According to hybrid DFT (HSE06), an orthorhombic CsPbBr3(010) slab (9.1 Å film) has a theoretical bandgap energy of 4.11 eV.

At the r²SCAN+SOC level, a 2D form of 1T-TiSSe (1 layer) shows a theoretical bandgap energy of 0.00 eV.

According to DFT (LDA), an orthorhombic CaMgSi(001) slab (Pnma, No. 62) (4.1 Å film) has a theoretical bandgap energy of 0.43 eV. Measurements on bulk CaMgSi (Pnma) find a band gap of 0.26 eV (photoemission).

According to rVV10, a cotunnite PbF2(010) slab (7.8 Å film) has a theoretical bandgap energy of 4.24 eV. As measured, bulk PbF2 (Fm-3m) has a band gap of 5.84 eV (298 K, reflectance).

According to revPBE, a (10-10) film of Sc2In (about 9 Å thick) has a theoretical bandgap energy of 0.00 eV.

According to hybrid DFT (HSE06), a tetragonal YScN2(110) slab (P4/mmm, No. 123) (4.7 Å film) has a theoretical bandgap energy of 1.41 eV.

According to r²SCANh, Hf2SiGeTe8 (Cm) has a theoretical bandgap energy of 0.74 eV.

According to DFT (r2SCAN), rhombohedral GaAlPSb (R3m, No. 160) has a theoretical bandgap energy of 0.70 eV.